Simulation summary

r2SCAN predicts that trigonal Ac4Mn in P-3m1 has a magnetic moment of 0.7 μ_B/atom.

r2SCAN gives orthorhombic Y3Ni2 in Cmmm a bulk modulus B0 of 65 GPa.

r2SCAN predicts that the (11-21) surface of hexagonal LuMgTl in P-62m has a surface energy per unit area of 1.1 J m⁻².

r2SCAN predicts that cubic CaSiF6 in Fm-3m has a bulk modulus B0 of 70 GPa.

r2SCAN predicts that hexagonal HgCr2Se4 in P63mc has a largest local moment of 3.03 μB, a saturation magnetisation μ_0M_s of 0.45 T and an energy of the lowest non-ferromagnetic order relative to the ferromagnetic state of 3 meV per magnetic atom. As measured, HgCr2Se4 (Fd-3m) has an ordered moment of 3 μB (for Cr, 2 K, saturation magnetization per Cr ion). As measured, HgCr2Se4 (spinel, Fd-3m) has a saturation moment per atom of 0.8 μB.

HSE06 gives antifluorite Mg2Ge in Fm-3m a theoretical bandgap of 0.5 eV. In the lab, it shows a band gap of 0.54 eV (polycrystal).

HSE06 gives CaSc2ThO6 in R3 a magnetic moment of 0.0 μ_B/atom.

r2SCAN predicts that monoclinic SrFe3O6 in C2/m has an average volume per atom of 13 Å³/atom.

r²SCAN+U+rVV10 gives monoclinic Rb2CrCl4 in P21/c a formation enthalpy of -1.9 eV/atom.

HSE06 gives tetragonal KH4F5 in I41/a a theoretical bandgap of 10.0 eV.

PBE predicts that tetragonal Li2BaGeSe4 in I-42m (spin-unpolarized) has a theoretical lowest direct bandgap of 1.32 eV. In experiments on Li2BaGeSe4 (tetragonal, I-42m), the band gap is 2.4 eV.

r²SCAN+U+rVV10 predicts that monoclinic Rb3Mo2HBr8 in Cm has an average volume per atom of 31 Å³/atom.

r2SCAN predicts that tetragonal Ti2FeCu2 in I4/mmm has a ρ of 6.99 g/cm3, an energy above the convex hull of competing phases of -3 meV atom⁻¹, a cohesive energy of 4.54 eV/atom and a Fermi-level density of states of 0.54 per eV per atom.

HSE06 gives KTl2GaF6 in Fm-3m an average volume per atom of 18 Å³/atom.

diffusion Monte Carlo on cohesion (with LDA's fixed nodes) gives YHSe in P-6m2 an E_coh (DMC) of 4.79 eV/atom.

r2SCAN predicts that tetragonal Re2RuB2 in I4/mmm (spin-unpolarized) has a formation enthalpy of 0.4 eV/atom.